Simulation summary

| formula | symmetry | system | functional | remark | calculated band gap [eV] | expt. |
|---|---|---|---|---|---|---|
| B1 YN | - | - | GW (G0W0@r2SCAN) | - | 0.83 | band gap 1.5 eV |
| ZnMoN2(11-20) slab | P63/mmc, No. 194 | slab thickness = 4.3 Å | SG4 | doubtful: the gap is so narrow that the bands may be crossed or inverted | 0.07 | - |
| HfB(001) slab | Cmcm, No. 63 | slab thickness = 11.2 Å | r2SCAN+SOC | - | 0.00 | bulk HfB (phase not stated): band gap 0 eV (a metal, no gap) |
| Sr2NiCu | - | film with its surfaces parallel to the (10-10) planes, film thickness ~7 Å, plane indexed on the ordered lattice, Co replacing the outermost Cu atoms | DFT-HSE06 | - | 0.00 | - |
| ZrSnS4 | C2/c | sheet, 1 layer | GLLB-SC | - | 2.16 | - |
| Ti4RuCoCu2 | P4mm | (110) surface, 10.8 Å film | DFT-r2SCAN | doubtful | 0.00 | - |
| Bi2InS4I | C2/m | (010) surface, 9.8 Å film | HISS+SOC | - | 1.86 | - |
| HfZr2Ag | - | film with its surfaces parallel to the (110) planes, thickness ≈ 9 Å, Ti substituted for the outermost Zr | DFT-HSE06 | - | 0.00 | - |
| MoCu5 | P4/mmm | (110) surface, 7.2 Å film | HSE12s | - | 0.00 | - |
| VTaO4 | P21/c, No. 14 | - | DFT-HSE06 | - | 2.33 | - |
| SiBiTe3 | P-31m, No. 162 | - | DFT-HSE06 | - | 1.16 | SiBiTe3 (R-3): band gap 0.25 eV (infrared absorption edge) |
| Ag2Te2S(010) slab | C2/m, No. 12 | slab thickness = 8.5 Å | DFT-HSE06 | - | 0.00 | - |
| Cr8Ru5(10-11) slab | R-3m, No. 166 | slab thickness = 3.9 Å | DFT-PBEsol | - | 0.00 | - |
| RbSr2TaO5(010) slab | Immm, No. 71 | slab thickness = 12.5 Å | HSE03+SOC | - | 2.86 | - |
| Zr5Ti4Ir4(110) slab | I4/m, No. 87 | slab thickness = 7.5 Å | r2SCAN+SOC | - | 0.00 | - |
| Ti4In3 | - | film with its surfaces parallel to the (0001) planes, approximately 12 Å in thickness, {0001}-oriented with respect to the parent hexagonal axes | DFT-HSE06 | - | 0.00 | - |